Within r2SCAN+rVV10, trigonal Mo4O9 (space group #156) is found to have a mean atomic volume of 15.7 Å3/atom.

Within r²SCAN, cubic LuYH3 (space group #227) is found to have a mean atomic volume of 13.2 Å3/atom.

orthorhombic Li2CoBr4 (space group #65) was studied in r2SCAN+rVV10, where its mean atomic volume equals 22.2 Å3/atom.

AuSBr7 (space group Cm) was studied in r2SCAN+rVV10, where its mean atomic volume equals 32.5 Å3/atom.

orthorhombic (H3O)I·H2O (space group #26) was studied in r2SCAN+rVV10, where its mean atomic volume equals 12.5 Å3/atom.

Within r²SCAN, BrF5 (space group Pnma) is found to have a mean atomic volume of 15.2 Å3/atom.

hexagonal YPt2Pb (space group #194) was studied in r²SCAN, where its mean atomic volume equals 21.1 Å3/atom.

tetragonal Na4TiS4 (space group #121) was studied in r2SCANh, where its mean atomic volume equals 27.3 Å3/atom.

Experiment gives KC2N3 (P21/c) a volume of 17.37 Å³/atom (diffraction). triclinic potassium dicyanamide (KC2N3) (space group #1) was studied in r²SCAN, where its mean atomic volume equals 13.4 Å3/atom.

Within r²SCAN, tetragonal YMgRh4Bi2 (space group #123) is found to have a mean atomic volume of 17.9 Å3/atom.

rhombohedral ZnNi2WO6 (space group #146) was studied in r2SCAN+U, where its mean atomic volume equals 10.6 Å3/atom.

monoclinic ScWO4 (space group #14) was studied in r2SCAN+U, where its mean atomic volume equals 11.7 Å3/atom.

Within r²SCAN, orthorhombic Li4ZnN2 (space group #71) (nonmagnetic calculation) is found to have a mean atomic volume of 13.0 Å3/atom.

When Cs2AgBiCl6 (Fm-3m) is measured, the volume is 31.43 Å³/atom (293 K, diffraction). cesium silver bismuth chloride double perovskite was studied in r²SCAN, where its mean atomic volume equals 31.6 Å3/atom.

monoclinic Li2Y4NiO8 (space group #12) was studied in r2SCAN+rVV10, where its mean atomic volume equals 12.4 Å3/atom.

monoclinic HfZrSiO6 (space group #15) was studied in GGA-PBE, where its mean atomic volume equals 12.1 Å3/atom.